How well do first-principles methods describe Cu11Sb3 (Amm2)?

Volume. Calculations give 13.98 Å³/atom with r²SCAN. Measurements give 13.92 Å³/atom (diffraction).